| formula | space group | functional | bulk modulus K [GPa] | measured |
|---|---|---|---|---|
| monoclinic TaV5C6 | C2/m | r2SCAN | 304 | - |
| tetragonal diiron arsenide (Fe2As) | P4/nmm | r2SCAN | 107 | bulk modulus 168.6 GPa (high-pressure synchrotron X-ray diffraction) |
| tetragonal calcium monofluoride (CaF) | P4/nmm | r²SCAN+rVV10 | 42 | - |
| A7 antimony | - | r²SCAN+rVV10 | 40 | bulk modulus 40.4 GPa (trigonal, single crystal, 295 K, Reuss value from single-crystal elastic constants) |
| μ-Nb6Co7 | - | r2SCAN | 201 | - |
| VPd15B8 | Cm | r2SCAN | 177 | - |
| Dy5InAl2 | I4/mcm | r2SCAN | 56 | - |
| triclinic Zr7Ta8ReC16 | P-1 | PBEsol | 295 | - |
| rhombohedral Sc3AsTe2 | R-3m | r²SCAN+rVV10 | 78 | - |
| cubic Mn6Ga2C | Fm-3m | r2SCAN | 104 | - |
| orthorhombic SnPOF7 | Pbca | r²SCAN+rVV10 | 13 | - |
| Ca7Nb8VF48 | P-1 | r2SCAN | 6 | - |
| monoclinic InRuO4 | P2_1/c | r²SCAN+rVV10 | 204 | - |
| tetragonal Sc4Pb2C | I4/mmm | r2SCAN | 80 | - |
| monoclinic CaVF5 | C2/c | r2SCAN | 81 | - |
| tetragonal Sr3Ti2O6 | I4/mmm | r²SCAN+rVV10 | 131 | - |